ordered Mg0.5Hg0.5O (R-3m) by r²SCANh (remark: without LO-TO splitting) -> highest zone-center phonon 699 cm-1
LaNi2Si2 (P4/nmm), spin-orbit: if heavy by r2SCAN -> logarithmic mean energy of the phonons that couple in r2SCAN, with any correction for spin-orbit coupling 17.7 meV, London penetration depth without defects in r2SCAN, with any correction for spin-orbit coupling 56 nm, coherence length without defects in r2SCAN, with any correction for spin-orbit coupling 257 nm, spread of the superconducting gap over the Fermi surface in r2SCAN, with any correction for spin-orbit coupling 28 %, product of λ and the phonons' mean square energy in r2SCAN, with any correction for spin-orbit coupling 262 meV²
Hf3ScN (P3m1) by r²SCAN with spin-orbit coupling -> mean spin splitting at the Fermi level in r2SCAN 56 meV
ZnHoCsTe3 (Cmcm) by Boltzmann equation in r²SCAN -> share of the lattice thermal conductivity that is tunnelling between modes at 300 K by the Boltzmann equation in r2SCAN 8.03 %, ratio of the best direction's lattice thermal conductivity to the worst's at 300 K by the Boltzmann equation in r2SCAN 4.29, lattice thermal conductivity in its worst direction at 300 K by the Boltzmann equation in r2SCAN 0.35 W/(m K), mean width of the phonons, as a share of their frequency, at 300 K by the Boltzmann equation in r2SCAN 2.61 %, mean lattice thermal conductivity at 300 K by the Boltzmann equation in r2SCAN 0.90 W/(m K), mean lattice thermal conductivity in r2SCAN at 300 K in grains of 20 nm 0.548 W/(m K)
zincochromite (Cr2ZnO4) by r²SCAN+U -> volume 10 Å³/atom [experimental value: volume 10.32 Å³/atom (298 K, diffraction)]
SnTi3O (Cmcm) by r2SCAN -> magnetic moment 0.0 μB/atom
SnY4N3 (P63/mmc) by r2SCAN (remark: without scattering by electrons; metallic, and in good metals electrons carry most of the heat; the lattice part leaves out scattering by electrons, so may be too high) -> lattice thermal conductivity along a at 300 K by the Boltzmann equation in r2SCAN 9.51 W/(m K), lattice thermal conductivity along b at 300 K by the Boltzmann equation in r2SCAN 9.51 W/(m K), lattice thermal conductivity along c at 300 K by the Boltzmann equation in r2SCAN 5.11 W/(m K), mean lattice thermal conductivity with one isotope of each element at 300 K by the Boltzmann equation in r2SCAN 8.13 W/(m K), lattice thermal conductivity in its best direction at 300 K by the Boltzmann equation in r2SCAN 9.51 W/(m K)
brannerite-type ZnV2O6 (C2/m) by ensemble Monte Carlo (on r²SCAN's valleys corrected by HSE06) (remark: with couplings borrowed from higher states, still rising where the simulation ends) -> maximum drift velocity of electrons 0.68 10⁷ cm/s
GeMoO4 (Cmmm) by HSE06 -> calculated band gap 1.4 eV
Li2W2O7 (P-1) by r2SCAN -> magnetic moment 0.0 μB/atom
Hf3B4 (Immm) by r2SCAN -> bulk modulus 223 GPa
BaBe2Si2O7 (Pmn21) by r2SCAN -> density 4.01 g/cm³, energy above competing phases -39 meV/atom, cohesive energy 6.40 eV/atom [experimental value: BaBe2Si2O7 (barylite): density 4 g/cm³]
VMg4O5 (I4/m) by r²SCAN+U -> free path beyond which half of the heat is carried at 300 K by the Boltzmann equation in r2SCAN+U 71.2 nm, share of the heat-carrying phonons' scattering that is by four-phonon collisions at 300 K by the Boltzmann equation in r2SCAN+U 6.2 %, share of the lattice thermal conductivity in r2SCAN+U at 300 K that is left in grains of 50 nm 43.9 %
Pb4TlSe5 (I4/mmm) by r2SCAN -> spin polarisation of the current, negative for the minority spin 0.00 %, lowest plasma frequency of any direction 1.19 eV, highest plasma frequency of any direction 2.82 eV, resistivity times mean free path 54.8 10⁻¹⁶ Ω m², resistivity times mean free path, along the best axis 40.0 10⁻¹⁶ Ω m², resistivity times mean free path, along the worst axis 210.6 10⁻¹⁶ Ω m²
Zn7Fe(331) (Fm-3m) by r2SCAN -> surface energy 1.1 J/m2
alpha-Cu3V2O8 (P-1) by r²SCAN+U -> free path beyond which half of the heat is carried at 300 K by the Boltzmann equation in r2SCAN+U 6.7 nm, share of the heat-carrying phonons' scattering that is by four-phonon collisions at 300 K by the Boltzmann equation in r2SCAN+U 22.7 %, rise in the lattice thermal conductivity in r2SCAN+U at 300 K with one isotope of each element 0.34 %
CdCa3S4 (P-43m) by Boltzmann equation in r²SCAN -> share of the lattice thermal conductivity that is tunnelling between modes at 300 K by the Boltzmann equation in r2SCAN 4.52 %, ratio of the best direction's lattice thermal conductivity to the worst's at 300 K by the Boltzmann equation in r2SCAN 1.00, lattice thermal conductivity in its worst direction at 300 K by the Boltzmann equation in r2SCAN 5.50 W/(m K), mean width of the phonons, as a share of their frequency, at 300 K by the Boltzmann equation in r2SCAN 1.61 %, mean lattice thermal conductivity in r2SCAN at 300 K 5.5 W/(m K)
GaZnMn (P63/mmc) by r²SCAN+rVV10 -> calculated band gap 0.0 eV
ordered Ga0.2Al0.8Sb (I-4), temperature: 300 by HSE06 -> lattice thermal conductivity in HSE06 at 300 K in the best direction 41.55 W/(m K), mean lattice thermal conductivity with one isotope of each element at 300 K by the Boltzmann equation in HSE06 41.86 W/(m K), share of the heat-carrying phonons' scattering that is by four-phonon collisions at 300 K by the Boltzmann equation in HSE06 13.5 %, free path beyond which half of the heat is carried at 300 K by the Boltzmann equation in HSE06 924.7 nm, lattice thermal conductivity along a at 300 K by the Boltzmann equation in HSE06 41.55 W/(m K), lattice thermal conductivity along b at 300 K by the Boltzmann equation in HSE06 41.55 W/(m K)
Nb3GaO9 (Pc), spin polarization neglected by r2SCAN -> density 5.37 g/cm³, cohesive energy 6.33 eV/atom
ScRbO2 (R-3m) by an optimally tuned hybrid (PBE-based) -> tuned share of exact exchange at short range 25.6 %, spread of the Wannier function that it's tuned on 1.26 Å²
MgBe2As2 (P-3m1) by DD-r²SCANH with spin-orbit coupling -> calculated band gap 1.2 eV
Th2GeBr2 (R-3m) by rev-vdW-DF2 -> volume 31 Å³/atom
A15 V3As (Pm-3n) by r²SCAN, for the best-conducting or the mean polarisation (remark: above a zero of ε1 at 0.31 eV that is too damped to count) -> energy of the lowest plasmon for the best-conducting or the mean polarisation 21.38 eV
ScZrPt6 (P4/mmm) by r2SCAN -> spin polarisation of the current, negative for the minority spin 0.00 %, lowest plasma frequency of any direction 3.28 eV, highest plasma frequency of any direction 3.59 eV, resistivity times mean free path 19.4 10⁻¹⁶ Ω m², resistivity times mean free path, along the best axis 18.4 10⁻¹⁶ Ω m², resistivity times mean free path, along the worst axis 21.5 10⁻¹⁶ Ω m²
Ca3LiTe4 (Pm-3m) by r²SCAN+rVV10 -> bulk modulus 37 GPa
V3GeN (Cmcm) by PBEsol -> density 6.90 g/cm³, energy above competing phases 6 meV/atom, states at Fermi level 0.80 per eV per atom
La4Pb2I2Cl (P-3m1) by rev-vdW-DF2 -> density 6.50 g/cm³, energy above competing phases 56 meV/atom, states at Fermi level 0.35 per eV per atom
GdMgScO4 (Pnma) by HSE06 -> calculated least direct gap 4.66 eV, calculated band gap with spin-orbit coupling 4.65 eV
Ga4MnO8 (C2/m) by r2SCAN -> volume 11 Å³/atom
Sc5O7 (C2/m) by r²SCAN with the coupling to phonons -> Sommerfeld coefficient γ in r2SCAN 4.30 mJ/(mol K²)
ZnAlAsS (R3m) by PBEsol, with HSE06's band energies -> weighted electron mobility, the mobility times the density-of-states mass to the power 3/2 53 cm²/(V s), electron mobility along c, where the crystal is tetragonal, trigonal or hexagonal 650 cm²/(V s)